We ran r2SCAN+rVV10 on SrAl4O7 (#15) and found that its atomic volume is 13.0 Å³/atom. Measurements on it find a volume of 13.03 Å³/atom (diffraction).
When Li4BaCd (#63) is calculated with r²SCAN, the atomic volume is 27.4 Å³/atom.
We ran r2SCAN+rVV10 on IrICl2 (#12) and found that its atomic volume is 25.7 Å³/atom.
We ran r²SCAN on TaNi4 (#87) and found that its atomic volume is 11.7 Å³/atom.
We ran r2SCAN+rVV10 on RbCu3Cl4 (#23) and found that its atomic volume is 23.6 Å³/atom.
When brucite Mg(OH)2 (#164) is calculated with HSE06+D3, the atomic volume is 7.7 Å³/atom. When it is measured, the volume is 8.20 Å³/atom (diffraction).
When ZrNI (#119) is calculated with r2SCAN+rVV10, the atomic volume is 24.2 Å³/atom.
We ran r²SCAN on LiHg2 (#191) and found that its atomic volume is 21.4 Å³/atom.
When Ho2Ge2O7 pyrogermanate is calculated with r²SCAN, the atomic volume is 12.9 Å³/atom.
When LuSBr (#59) is calculated with r2SCAN+D4, the atomic volume is 28.2 Å³/atom.
We ran r2SCAN+rVV10 on Pb2Ge10Te11I2 (#8) and found that its atomic volume is 29.3 Å³/atom.
We ran r²SCAN on PdPtAl2 (Fm-3m) and found that its atomic volume is 14.3 Å³/atom.
We ran r²SCAN on Li2IrSi (F-43m) and found that its atomic volume is 12.1 Å³/atom.
When CsHBr2 (Pnma) is calculated with r2SCAN+rVV10, the atomic volume is 30.8 Å³/atom.
We ran r²SCAN on TaRhP2 (#194) and found that its atomic volume is 15.1 Å³/atom.
When zinc-blende GeSi (F-43m) is calculated with r²SCAN, the atomic volume is 21.3 Å³/atom.